hexagonal ReTaSe4 (P-6m2) by PBE+D3(BJ) -> cell volume per atom 20.3 Å³ per atom
tetragonal Sn3ZnO4 (P4mm), under 0.5 GPa by rev-vdW-DF2 -> cell volume per atom 17.3 Å³ per atom
zinc blende aluminum nitride by TPSS -> cell volume per atom 10.6 Å³ per atom [experiment: AlN (P63mc): volume 10.43 Å³/atom (diffraction)]
Ba2ZrTiO6 (P4/mmm), at 8 GPa by MACE-MPA-0 (machine-learned potential) -> cell volume per atom 13.7 Å³ per atom
baddeleyite-type titania by MACE-MPA-0 (machine-learned potential) -> cell volume per atom 10.0 Å³ per atom [experiment: volume 8.68 Å³/atom (diffraction)]
zinc-blende SiGe (F-43m) by Tersoff (force field) -> cell volume per atom 21.3 Å³ per atom
rhombohedral Pt3FeNb2 (R-3m) by MACE-MPA-0 (machine-learned potential) (remark: not the ground state) -> cell volume per atom 16.0 Å³ per atom
corundum-type Ta2Mg4O9, +1.2% (11-20) biaxial strain by MACE-MPA-0 (machine-learned potential) -> cell volume per atom 11.4 Å³ per atom [experiment: unstrained Ta2Mg4O9 (P-3c1): volume 10.82 Å³/atom (diffraction)]
trigonal GeSi7C8 (P3m1) by r²SCAN -> cell volume per atom 10.5 Å³ per atom
MnFeAs (P-62m) by GGA-PBEsol -> cell volume per atom 12.5 Å³ per atom [experiment: volume 13.38 Å³/atom (diffraction)]
rhombohedral Hf2V4C5 (R-3m) by PET-OMat-S (machine-learned potential) -> cell volume per atom 11.6 Å³ per atom
orthorhombic NbNCl (Pmn21) by r²SCAN+D3(BJ) -> cell volume per atom 18.6 Å³ per atom
B2 ZnAu (Pm-3m), under 10 GPa by PET-OMat-S (machine-learned potential) -> cell volume per atom 15.0 Å³ per atom [experiment: ZnAu (Pm-3m) at ambient pressure: volume 16.23 Å³/atom (diffraction)]
trigonal Al2NP (P3m1), under 10 GPa by r²SCAN -> cell volume per atom 13.9 Å³ per atom
cubic AgPdAu2 (F-43m) by EAM (force field) -> cell volume per atom 16.5 Å³ per atom
L10 NiFe (P4/mmm), -0.75% biaxial strain in the (001) plane by EAM (force field) -> cell volume per atom 11.3 Å³ per atom [experiment: unstrained NiFe (P4/mmm): volume 11.49 Å³/atom (diffraction)]
Li2NiIn (F-43m), +1.2% biaxial strain in the (111) plane by SevenNet-0 (machine-learned potential) -> cell volume per atom 15.4 Å³ per atom
NbMo (Cmmm), -1.5% biaxial strain in the (100) plane by DFT-LDA -> cell volume per atom 15.6 Å³ per atom
trigonal In4Se3S (P-3m1), ordering with P-3m1 symmetry, 17% of pairs unlike by PET-OMAD-S+D3(BJ) (machine-learned potential) -> cell volume per atom 26.8 Å³ per atom
orthorhombic CaSrSi (Pnma) by PET-MAD-S 1.6 (machine-learned potential) -> cell volume per atom 30.2 Å³ per atom [experiment: volume 30.63 Å³/atom (diffraction)]
trigonal Tl9Sb2AsS9 (P3m1) by GGA-PBE -> cell volume per atom 30.1 Å³ per atom
EuNi2Cu3Cd (Pnma) by PBE+U -> cell volume per atom 15.9 Å³ per atom
orthorhombic Ti8CN7 (Cmmm), +2% (001) biaxial strain by GGA-PBE -> cell volume per atom 10.0 Å³ per atom
AuLi3 (Pm-3m) by PET-OMAD-S (machine-learned potential) -> cell volume per atom 15.3 Å³ per atom [experiment: AuLi3 (Fm-3m): volume 15.64 Å³/atom (diffraction)]
tetragonal Ga16Ni3Tm4 (P4/mmm) by GGA-PBE -> cell volume per atom 17.4 Å³ per atom
MnFe3Co2Ni2 (Fmmm), -1% biaxial strain in the (001) plane by GGA-PBE -> cell volume per atom 11.6 Å³ per atom
tetragonal Ti2SrBaSe6 (P4/mmm), under 8 GPa by GGA-PBE -> cell volume per atom 23.2 Å³ per atom
rhombohedral CdCs2SeSO6 (R3m) by r²SCAN -> cell volume per atom 18.3 Å³ per atom
trigonal ZrSi3C2Ge2 (P3m1) by MACE-MPA-0 (machine-learned potential) -> cell volume per atom 15.1 Å³ per atom
TaW (Cmmm), +2.4% biaxial strain in the (001) plane by GGA-PBE -> cell volume per atom 17.4 Å³ per atom
tetragonal ZnAg2SiS4 (I-42m) by SevenNet-0 (machine-learned potential) -> cell volume per atom 21.3 Å³ per atom
monoclinic Zn4Hg4S5Se3 (Cm), +2% uniaxial deformation along [100] by MACE-MPA-0 (machine-learned potential) -> cell volume per atom 24.9 Å³ per atom